DFT results

[GGA-PBE] β-potassium carbonate, uniaxial strain ε = +1% along [010] (remark: doubtful): hole mass (harmonic mean over directions) = 4.515 m_e
[PET-MAD-S 1.6 (machine-learned potential)] Zr3PbC2Ge2 [Cmm2, orthorhombic]: energy of formation = 0.0 eV per atom
[HSE06@PBE] Sr2ZnN2 [I4/mmm], +2% biaxial strain in the (001) plane: calculated smallest direct gap = 1.794 eV
[GGA-PBEsol] RuCoAl2 [I4/mmm], -1% uniaxial strain along [100]: volume = 12 Å³ per atom
[GGA-PBE] Mo2NbNi [Fm-3m, cubic], lattice parameters set to TiNbMo2 values (remark: doubtful): mean Fermi velocity = 2.003 10⁵ m/s
[GFN1-xTB (tight binding)] ordered Sn0.25Si0.75 [Pmma, orthorhombic], uniaxial strain ε = +4.5% along [010]: energy relative to the unstrained cell = 12.66 meV/atom, uniaxial stress, positive in tension = 3.529 GPa
[SCAN] BiGaPt2 [Pmmn, orthorhombic], -1% (001) biaxial strain: density of states within about 0.2 eV of the Fermi level = 0.367 states/eV per atom
[MACE-MPA-0 (machine-learned potential)] In3Na5O4 [I4/mmm]: bulk modulus = 40 GPa
[GGA-PBE] Zn2Hg2S3Se [P3m1, trigonal], under biaxial strain of +2.4% in the (11-20) plane, other dimensions fixed: energy relative to the unstrained cell = 10.30 meV/atom, mean in-plane stress, positive in tension = 2.792 GPa
[DFT-LDA] Cd2BaP2 [P-3m1, trigonal]: volume = 24 Å³ per atom
[GGA-PBEsol] Sc4Al3N7 [Immm], +2.4% biaxial strain in the (001) plane, other dimensions held: hole mass (harmonic mean over directions) = 0.454 m_e, energy relative to the unstrained cell = 18.95 meV/atom, mean in-plane stress, positive in tension = 12.25 GPa
[MACE-MPA-0 (machine-learned potential)] Ag4NCl [P-6m2, hexagonal] (remark: doubtful: it includes the strain energy of another functional's geometry): energy of formation = 0.6 eV per atom
[GGA-PBEsol] Zn4MgS3Se2 [R3m, rhombohedral]: calculated band gap = 1.6 eV
[HSE06 hybrid DFT] magnesium germanium nitride (MgGeN2) [P2_1/c, monoclinic], +2% (010) biaxial strain: calculated band gap = 3.6 eV [experimental value: MgGeN2 (Pna21): band gap = 4.28 eV (film, optical transmittance)]
[DFT-LDA] indium monoselenide (InSe), two-dimensional structure, in-plane strain: +0.75%, biaxial: electron affinity = 4.9 eV
[DFT-LDA] ZnMgGe2O6 [R3, rhombohedral]: volume = 10 Å³ per atom
[PBE0@PBE] alumina (Al2O3) [R3m, rhombohedral], under biaxial strain of -3% in the (0001) plane, other dimensions fixed: calculated smallest direct gap = 7.113 eV [experimental value: unstrained Al2O3 (R-3c): band gap = 8.8 eV]
[GGA-PBE] InBiSe2Te, two-dimensional structure (remark: doubtful): work function = 5.8 eV
[GGA-PBE] Fe2Zr2AsI [R3m, rhombohedral], +1.2% shear deformation between [1-100] and [0001]: energy relative to the unstrained cell = 0.631 meV/atom, shear stress = 0.950 GPa
[r2SCAN meta-GGA] NbTaPdSe6, two-dimensional structure: density of states within about 0.2 eV of the Fermi level = 0.152 states/eV per atom
[GGA-PBEsol] Ta2LiKO6 [R3, rhombohedral] (remark: doubtful): mean electron mass = 2.63 electron masses
[GGA-PBEsol] FeCoNi [P3m1], +3% uniaxial strain along [0001]: lattice constant a = 2.442 Å, lattice constant c = 6.280 Å, density = 8.881 g/cm³, mean distance to the nearest neighbour = 2.442 Å, shortest distance from Ni to its first shell of neighbours = 2.442 Å, longest distance from Ni to its first shell of neighbours = 2.522 Å
[GGA-PBE] NbTaAl2N4O2 [P1, triclinic], uniaxial strain ε = -0.8% along [100]: mean electron mass = 3.30 electron masses
[PBE+D3(BJ)] cubic perovskite lanthanum aluminate, +2.4% (111) biaxial strain: calculated smallest direct gap = 3.274 eV [experimental value: unstrained LaAlO3 (R-3c): band gap = 5.6 eV (single crystal, optical measurement)]